DFT results

Formula, Symmetry, System, lab value, Functional, Remark, Computed band gap [eV]
BiSb3Se3Te3, R3m, -0.8% uniaxial strain parallel to [100], -, B3LYP, -, 0.95
CaZn2P2, P-3m1, "-3% uniaxial strain along [0001], other dimensions held", -, HSE06@PBE, -, 1.36
InGaSe2, R3m, -, -, PBE0@PBE, "doubtful: the step to a band edge, which was taken from another method's bands, may not hold here", 1.23
lead zirconate titanate 50/50, Pmm2, -0.75% uniaxial strain parallel to [100], -, DFT (PBEsol), -, 2.29
sodium bromide, Fm-3m, in the unit cell of NaCl, "unstrained NaBr (NaCl structure, Fm-3m): band gap = 7.5 eV", hybrid DFT (HSE06), -, 5.94
Ba2O6PbSn, P4/mmm, -, -, DFT (PBE), -, 0.00
wurtzite cadmium monosulfide, -, -, band gap = 2.4 eV (bulk), GW (G0W0@PBE), -, 2.22
AlIn2P3, I-4m2, -, -, DFT (LDA), -, 1.14
GaInO3, R3c, +3% isotropic strain within the (11-20) plane, "unstrained GaInO3 (β-Ga2O3 type, C2/m): band gap = 3.3 eV (approximate)", HSE06@PBE, -, 2.64
K2TaNbO6, R3m, -1.5% biaxial strain in the (11-20) plane, unstrained KTa0.5Nb0.5O3 (alloy): band gap = 3.6 eV, DFT (PBE), -, 2.07
CoFe7Pt8, Cmmm, -, -, DFT (PBE), -, 0.00
Ga2N5Sc2Y, Imm2, -, -, PBEsol0, -, 2.56
Na2Se, P63/mmc, on the lattice of Na2S, -, HSE06@PBE, -, 2.35
C4Hf2NbTa, Pmmm, -, -, DFT (r2SCAN), -, 0.00
w-boron monoarsenide, -, -, "BAs (cubic, F-43m): band gap = 1.81 eV", revPBE+D3, -, 1.17
Ge7Si4Sn3, R3m, +1.6% isotropic strain within the (0001) plane, -, DFT (LDA), -, 0.00
BaO6SnSrZr, F-43m, +2% isotropic strain within the (001) plane, -, hybrid DFT (HSE06), -, 6.12
C2SiZr, P3m1, -, -, PBE0@PBE, -, 2.55
CdCl2-type cobaltous chloride, R-3m, "+1.6% [11-20] uniaxial strain, lateral dimensions fixed", "unstrained CoCl2 (R-3m): optical gap = 3.35 eV (single crystal, charge-transfer absorption edge)", B3LYP, -, 3.97
NbC, P63/mmc, on the lattice of NbN, "unstrained NbC (NaCl type, Fm-3m): band gap = 0 eV (a metal, no gap)", DFT (LDA), -, 0.00
HfPtSi, F-43m, -, -, DFT (PBEsol), -, 1.26
Pb6S3SeTe2, P2/m, -, -, DFT (PBE), -, 0.25
hexagonal close-packed zinc metal, -, +1% uniaxial strain parallel to [0001], "unstrained Zn (P63/mmc): band gap = 0 eV (a metal, no gap)", DFT (r2SCAN), -, 0.00
O8Ti3Zr, C222, -, -, hybrid DFT (HSE06), -, 3.68
Heusler MnPd2Sb, Fm-3m, -0.8% uniaxial strain parallel to [001], -, LDA (VWN), -, 0.00
rock-salt zinc monoselenide, -, -, "ZnSe (phase not stated): band gap = 2.82 eV (direct (Γ), extrapolated to 0 K)", DFT (PBE), -, 0.00
lanthanum yttriate, P3m1, -, -, B3LYP, -, 5.93
AsPSnZn, I212121, -, -, HSE06@PBE, -, 0.83
titanium(IV) oxide, P42/nmc, -, TiO2 (phase not stated): band gap = 3.0 eV (298 K), hybrid DFT (HSE06), -, 3.99
Mg3Ni8Pd, P-4m2, -, -, revPBE, -, 0.00
hafnium titanate, I41/amd, -, "HfTiO4 (orthorhombic, Pbcn): optical gap = 3.42 eV (film, annealed, indirect allowed transition, XPS Hf:Ti 0.38:0.62, optical absorption)", r2SCAN+rVV10, -, 4.10
Mn2Si2Sr, P4mm, -, -, DFT (PBE), -, 0.00